Compound, Space group, Theory, Result, lab value
Sn2Cu5Mn, Amm2, r²SCAN, maximum local moment m_max 3.83 μB; net magnetization 0.00 T; magnitude of the spin polarisation of the Fermi-level density of states 0.00 %; magnetic energy difference ΔE = E_other − E_FM (lowest-energy other order) -30 meV per magnetic atom, -
Bi18GdSb5Se36, Pm, HSE, computed band gap 1.2 eV, -
W8TaGaSe3S15, P-3m1, r²SCAN, net spin moment 0.0 Bohr magnetons per atom, -
WO3, R3, r2SCAN+U, formation energy from the elements -2.2 eV atom⁻¹, "WO3 (P21/c): formation enthalpy -842.9 kJ/mol, or -2.184 eV/atom"